Crystal & Symmetry & Method & Bulk modulus [GPa] & experimental value \\
\hline
Ta₃Ga₂N₂ & P6̄m2 & DFT-r2SCAN & 217 & - \\
AgCdZnAlS₄ & I4̄ & r2SCAN+rVV10 & 73 & - \\
tetragonal tungsten bronze Ba₃Ta₅O₁₅ & - & DFT-r2SCAN & 188 & - \\
LiCuO₂ & C2/c & r2SCAN+U & 84 & - \\
CuPt₂O₃ & P2/m & DFT-r2SCAN & 190 & - \\
AlZr3GeSiSe3 & Pmn21 & DFT-r2SCAN & 112 & - \\
MgNi3In2 & P-3m1 & DFT-r2SCAN & 125 & - \\
TiSn6O8 & F-43m & r2SCAN+rVV10 & 36 & - \\
Li₃CuCd₆ & P2₁/m & r2SCAN+rVV10 & 53 & - \\
lanthanum orthotantalate & Pna2₁ & DFT-r2SCAN & 154 & - \\
germanium(II) selenide & Ama2 & r2SCAN+D4 & 23 & GeSe (Pnma): bulk modulus = 37.9 GPa \\
GdLu₂H₃O₃ & Pnma & DFT-r2SCAN & 131 & - \\